We ran r2SCAN+U on Ga2Mo3O12 (gallium molybdate) (space group No. 148) and found that its volume is 16 Å³/atom.
We ran r2SCAN meta-GGA on Ta2Ni5Pd (space group No. 123) and found that its volume is 13 Å³/atom.
We ran r2SCAN meta-GGA on NaZr6N3S6 (space group No. 162) and found that its volume is 19 Å³/atom.
When Pt8Ge (space group P-31m) is calculated with r2SCAN meta-GGA, the volume is 15 Å³/atom.
When CsBO2 (cesium metaborate) (space group No. 62) is calculated with r2SCAN+rVV10, the volume is 18 Å³/atom. Experimentally, CsBO2 (R-3c) has a volume of 18.71 Å³/atom (diffraction).
We ran r2SCAN+rVV10 on GdCu8Cd3InGe3Te4Se12 (space group No. 6) and found that its volume is 24 Å³/atom.
When Sr3Si2O7 (space group No. 14) is calculated with r2SCAN meta-GGA, the volume is 15 Å³/atom.
When LuScTi4Ni8Pd10 (space group P4/mmm) is calculated with r2SCAN meta-GGA, the volume is 14 Å³/atom.
When InGa4As5 (space group No. 4) is calculated with r2SCAN+rVV10, the volume is 24 Å³/atom.
We ran r2SCAN+U on Ca10V6O25 (space group P-6) and found that its volume is 14 Å³/atom.
We ran r2SCAN meta-GGA on kesterite-type Cu2ZnSiTe4 and found that its volume is 27 Å³/atom.
When La5Ni2Si3 (space group Pm) is calculated with r2SCAN meta-GGA, the volume is 25 Å³/atom.
When CuMg23Cd7GaO32 (space group No. 8) is calculated with r2SCANh, the volume is 13 Å³/atom.
We ran r2SCAN+rVV10 on CdAl2SiP4 (space group No. 7) and found that its volume is 21 Å³/atom.
We ran r2SCAN meta-GGA on Sc3Pd20Ge6 (space group No. 225) and found that its volume is 16 Å³/atom.
When Ta2W4Mo3 (space group P4/nmm) is calculated with r2SCAN meta-GGA, the volume is 16 Å³/atom.